DFT results

Formula & Symmetry & System & expt. & Method & Remark & Calculated VBM–CBM gap [eV] \\
\hline
tetragonal CaLa$_{2}$Te$_{4}$ & No. 122 & - & - & HSE06 & - & 1.8 \\
orthorhombic SrAl$_{2}$S$_{4}$ & No. 70 & - & - & HSE06 & - & 4.8 \\
tetragonal HfTe & No. 129 & - & - & optB86b-vdW & - & 0.0 \\
rhombohedral Y$_{3}$VO$_{6}$ & No. 148 & - & - & r2SCAN+U & - & 1.6 \\
trigonal NdOsCl & No. 164 & - & - & vdW-DF-cx & 4f levels left out & 0.0 \\
monoclinic Mg$_{2}$NbN$_{3}$ & No. 15 & - & - & r²SCAN & - & 1.4 \\
rhombohedral CdAl$_{4}$As$_{4}$S & No. 160 & - & - & DD-r2SCANH with spin-orbit coupling & - & 2.5 \\
NdOsI & P-3m1 & - & - & optB88-vdW & 4f levels left out & 0.0 \\
orthorhombic K$_{2}$BiF$_{5}$ & No. 62 & - & - & HSE06 & - & 6.1 \\
trigonal Al$_{2}$TiN$_{3}$ & No. 164 & - & - & r²SCAN & - & 0.0 \\
zircon-type NbBO$_{4}$ & - & - & - & HSE06 & - & 4.2 \\
orthorhombic Ca$_{2}$BiF & No. 63 & - & - & GW (G0W0 from HSE06) & - & 1.5 \\
tetragonal Zr$_{5}$H$_{8}$ & No. 87 & - & - & r²SCAN & - & 0.0 \\
triclinic Ti$_{15}$VO$_{24}$ & No. 1 & - & - & HSE06 & - & 1.0 \\
orthorhombic Ba$_{2}$ZnSb$_{2}$ & No. 72 & - & - & HSEsol & - & 0.7 \\
brownmillerite Sr$_{2}$In$_{2}$O$_{5}$ & - & - & - & HSE06 & - & 2.3 \\
monoclinic ordered Cs$_{0.4}$Li$_{0.6}$Br & No. 12 & - & - & HSE06 & - & 5.7 \\
Mg2TeSe & P-4m2 & - & - & GW (G0W0 from HSE06) & - & 3.8 \\
wurtzite AlN & - & - & band gap 6.23 eV (wurtzite) & HSE06 & - & 5.6 \\
cubic HfFe & No. 221 & - & - & r²SCAN & - & 0.0 \\
hexagonal AuNbS$_{2}$ & No. 187 & - & - & r²SCAN & - & 0.0 \\
orthorhombic ordered HgSe$_{0.75}$S$_{0.25}$ & No. 31 & - & - & HSE06 with spin-orbit coupling & - & 0.0 \\
RuAsTe & P21/c & - & - & QSGW & - & 1.3 \\
Cs3Ag3As2 & R-3m & - & - & HSE06 & - & 2.0 \\
delafossite CuFeO$_{2}$ & - & - & band gap 1.5 eV (delafossite) & HSE06 & - & 1.6 \\
monoclinic InTeS & No. 14 & - & - & HSE06 & - & 1.4 \\
orthorhombic La$_{3}$Ni$_{2}$Ge$_{2}$ & No. 57 & no spin & - & r²SCAN & - & 0.0 \\
RbSbO2 & C2/c & - & - & HSE06 & - & 3.2 \\
trigonal SrCd$_{2}$P$_{2}$ & No. 164 & - & band gap 1.29 eV (a direct gap, at 298 K, by photoluminescence, on a powder) & HSE06 & - & 1.5 \\
V3Cr2B6 & Cmmm & - & - & r²SCAN & - & 0.0 \\
chalcopyrite AgGaSe$_{2}$ & No. 122 & - & band gap 1.8 eV (powder, optical band gap) & DD-r2SCANH with spin-orbit coupling & - & 1.5 \\
hexagonal Ba$_{3}$As$_{2}$P & No. 189 & - & - & r2SCAN+rVV10 & - & 0.6 \\